First-principles data

Compound & Symmetry & System & measured & Functional & Remark & Result \\
\hline
Cu3PSb & P-6m2 & at 10 GPa & - & PBEsol & - & volume per atom 16.8 Å^3/atom \\
Mn-Ru-Co compound MnRu2Co & Imm2 & - & - & r²SCAN & doubtful: it includes the strain energy of another functional's geometry & formation energy 0.09 eV atom⁻¹ \\
BeZnSTe & Cm & +1.6% biaxial strain in the (001) plane, other dimensions held & - & r²SCAN & - & E(ε) − E(0) 4.800 meV/atom; direction-averaged in-plane stress σ_ip (positive for tension) 2.345 GPa \\
Rb3Cl2I & P-6m2 & on the lattice of K3Cl2I & - & MACE-MPA-0+D3(BJ) (machine-learned potential) & without LO-TO splitting & highest phonon wavenumber at q = 0 (without LO–TO splitting) 200 1/cm \\
Hf2Sn3O10 & Cmmm & - & - & PBE & - & density ρ 7.598 g/cm3; average nearest-neighbor distance ⟨d_NN⟩ 2.093 Å; unit-cell parameter a 6.858 Å; lattice parameter b 6.880 Å; lattice parameter c 16.18 Å; avg. NN distance at the Hf site (6 neighbors) 2.100 Å \\
Ni-Cu compound NiCu4 & C2/m & - & - & LDA & - & volume per atom 10.7 Å^3/atom \\
strontium tungsten oxide (Sr2WO5) & Pnma & +2% biaxial strain parallel to (001) & - & PBE & - & distance from O to its farthest first-shell neighbor 2.118 Å; ε_⊥ (normal to the (001) plane) -1.710 % \\
ZrGeO4 & P-421m & - & - & PBE & - & wavenumber of the lowest-lying optical phonon at the Brillouin zone centre (negative if imaginary) 82.50 1/cm \\
ZrSiO4 & F-43m & - & ZrSiO4 (I41/amd): volume = 10.97 Å³/atom (diffraction) & PET-MAD-S 1.6 (machine-learned potential) & - & volume per atom 23.2 Å^3/atom \\
GeSSe & P-3m1 & - & - & LDA & - & bulk modulus K 43 GPa \\
SiC & P3m1 & - & - & revPBE & - & N(E) within ~0.2 eV of E_F 0.271 states/eV per atom \\
Pt-Ni-Ga compound PtNi3Ga4 & Cmmm & - & - & PBEsol & - & formation energy -0.43 eV atom⁻¹ \\